Computed values

We ran r²SCAN+D4 on IS4 (space group #4) and found that its V/N is 31.6 Å3/atom. When CrO3V (space group #15) is calculated with DFT (PBE), the V/N is 11.1 Å3/atom. We ran r2SCAN meta-GGA on Bi2EuS4 (space group #166) and found that its V/N is 27.0 Å3/atom. When Ag3S2Tl (space group #164) is calculated with DFT (PBE), the V/N is 28.3 Å3/atom. Experiment gives Ag3S2Tl (Pbcn) a volume of 21.01 Å³/atom (diffraction).